Simulation summary

C12H14MnN4O14 [P-1], at 1 GPa by PBE0-1/3 → calculated band gap 2.01 eV
In2O3 [C2/m], at 15 GPa by DFT-PBEsol → atomic volume 11.4 Å³/atom [experimental value: In2O3 (R-3c) at ambient pressure: volume = 12.61 Å³/atom (diffraction)]
Pd9Pb2Ge [P-3m1], on the lattice of Pd9SnPb2 by mBEEF → electronic DOS in a window of about ±0.4 eV centered on the Fermi energy 0.457 states/eV per atom
Hg2CaGe [Fm-3m, #225] by OFR2 → atomic volume 22.5 Å³/atom
ZrPd2In [Fm-3m, #225] by DFT-PBEsol → E_f -0.73 eV/atom
CsGeSbBr6 [P312, #149] by evGW0@PBEsol → calculated band gap 4.33 eV
Ni2Pd8Ga [C2/m], spins alternating (110) planes by DFT-PBEsol → electronic DOS in a window of about ±0.4 eV centered on the Fermi energy 1.431 states/eV per atom, largest single-site spin moment (m_max) 0.534 μ_B, ΔE relative to the ferromagnetic (FM) start 46.10 meV per Ni atom
Ag4Cu3Al [I4/mmm], +3.6% uniaxial strain along [001] by EAM (force field) → ΔE vs. the undeformed cell 3.450 meV per atom, σ (uniaxial, tension positive) 2.102 GPa
Cd2HgS2Se [Imm2, #44] by PET-MAD-S 1.6 (machine-learned potential) → shear modulus (VRH average) 14.24 GPa, Young's modulus E in the Hill approximation 39.30 GPa, Poisson's ratio (Voigt–Reuss–Hill average) 0.380, polycrystalline P-wave velocity 3.539 km/s, transverse elastic wave velocity in the polycrystal 1.556 km/s, Debye temperature from elastic constants 174.8 K
RuGaC [P21/m, #11] by PBEsol+DMFT → largest screened d-shell local moment in the paramagnetic phase 0.123 μ_B, max. d-shell μ_inst 1.572 μ_B, quasiparticle mass renormalization 1.149
Hg4Zn3Se2Te5 [R3m] by SOGGA → E_f -0.22 eV/atom
cubic Laves phase YCo2 by MACE-MPA-0 (machine-learned potential) → atomic volume 15.4 Å³/atom [experimental value: volume = 15.65 Å³/atom (diffraction)]
ordered Ga0.75Al0.25Se0.75S0.25 [P3m1, #156] by PET-MAD-S 1.6+D3(BJ) (machine-learned potential) → C44 10.03 GPa, Poisson's ratio (Voigt–Reuss–Hill average) 0.252
ordered ZrIn0.5Al0.25Ga0.25 [Cmmm, #65], (001) in-plane biaxial strain of -1% by hybrid DFT (HSE06) (remark: doubtful: the average over energy may be far from the value at the Fermi level itself, and can even change the other way) → electronic DOS in a window of about ±0.4 eV centered on the Fermi energy 0.506 states/eV per atom
Nb3Co8Pt [P3m1, #156], at 12 GPa by DFT-PBEsol → atomic volume 11.5 Å³/atom
LuBiC3N6 [R3, #146] by HLE16 → electron band mass 1.24 m0